First-principles data

With DFT-PBE, we obtain for BiTlS₂ (No. 166) a volume per atom of 27.9 Å³ per atom. As measured, BiTlS2 (R-3m) has a volume of 26.59 Å³/atom (295 K, diffraction).

With rev-vdW-DF2, we obtain for TbRbSe₂ (No. 166) a volume per atom of 30.4 Å³ per atom. In the lab, it shows a volume of 30.37 Å³/atom (153 K, diffraction).

Calculations on CdCl2-type NiCl₂ with vdW-DF2 yield a volume per atom of 21.8 Å³ per atom. In the lab, it shows a volume of 20.31 Å³/atom (diffraction).

Calculations on FeB-type MnB (Pnma) with PBE+D3 yield a volume per atom of 8.1 Å³ per atom. Measurements on it find a volume of 8.59 Å³/atom (300 K, diffraction).

With revPBE, we obtain for copper metaborate CuB₂O₄ a volume per atom of 9.3 Å³ per atom. As measured, it has a volume of 8.82 Å³/atom (diffraction).

Calculations on body-centered cubic Nb with r2SCAN0 yield a volume per atom of 17.9 Å³ per atom. Experiment gives Nb (Im-3m) a volume of 18.07 Å³/atom (diffraction).

Calculations on CdYb₂S₄ thiospinel with HSE06+D3 yield a volume per atom of 23.6 Å³ per atom. In experiments on it, the volume is 24.24 Å³/atom (diffraction).

Calculations on Zn₂CaP₂ (No. 164) with rVV10 yield a volume per atom of 19.5 Å³ per atom. Experimentally, it has a volume of 19.31 Å³/atom (diffraction).

Calculations on CeRhAs (Pnma) with vdW-DF-cx yield a volume per atom of 19.4 Å³ per atom. Experimentally, CeRhAs (Pnma) has a volume of 19.92 Å³/atom (diffraction).

With B3LYP, we obtain for NiNb2O6 (Pbcn) a volume per atom of 11.5 Å³ per atom. In the lab, it shows a volume of 11.16 Å³/atom (diffraction).

With MACE-MPA-0 (a learned potential that was trained on PBE), at its own relaxed structure and not DFT's, we obtain for B2 RhHf a volume per atom of 17.5 Å³ per atom. When it is measured, the volume is 16.80 Å³/atom (diffraction).

With optB86b-vdW, we obtain for fct PtFe a volume per atom of 13.7 Å³ per atom. In experiments on PtFe (P4/mmm), the volume is 13.70 Å³/atom (diffraction).

With optB86b-vdW, we obtain for rock-salt CsF (Fm-3m) a volume per atom of 26.8 Å³ per atom. When CsF (Fm-3m) is measured, the volume is 27.11 Å³/atom (diffraction).

With PBE+D3, we obtain for YCsTe₃O₈ (No. 148) a volume per atom of 17.5 Å³ per atom. As measured, it has a volume of 17.48 Å³/atom (298 K, diffraction).

Calculations on zinc-blende CdS (F-43m) with B3LYP yield a volume per atom of 26.6 Å³ per atom. In experiments on it, the volume is 24.81 Å³/atom (diffraction).

With r2SCAN+rVV10, we obtain for beta-brass (ZnCu) (No. 221) a volume per atom of 12.3 Å³ per atom. Experimentally, it has a volume of 12.77 Å³/atom (diffraction).

Calculations on rock-salt KH with MS2 yield a volume per atom of 22.6 Å³ per atom. In experiments on it, the volume is 23.15 Å³/atom (diffraction).

With B3LYP, we obtain for Tl6SI4 (P4/mnc) (remark: it relaxed far from the starting structure) a volume per atom of 47.1 Å³ per atom. In experiments on Tl6SI4 (P4/mnc), the volume is 36.69 Å³/atom (293 K, diffraction).

With DFT-PBE, we obtain for Ce3Ga3Ge2O10S3 (P-62c) a volume per atom of 16.1 Å³ per atom.

Calculations on hexagonal AlYO₃ with BLYP yield a volume per atom of 12.3 Å³ per atom. Experiment gives it a volume of 12.34 Å³/atom (diffraction).

With revPBE+D3, we obtain for chalcopyrite GaAgTe₂ a volume per atom of 29.7 Å³ per atom. Measurements on it find a volume of 29.51 Å³/atom (diffraction).

With r2SCAN-L, we obtain for FeB-type TiSi a volume per atom of 14.7 Å³ per atom.

With HSE06+D3, we obtain for WCaSr₂O₆ (No. 14) a volume per atom of 13.4 Å³ per atom. Measurements on it find a volume of 13.84 Å³/atom (293 K, diffraction).

Calculations on body-centered cubic Na with revPBE yield a volume per atom of 39.3 Å³ per atom. As measured, it has a volume of 37.98 Å³/atom (78 K, diffraction).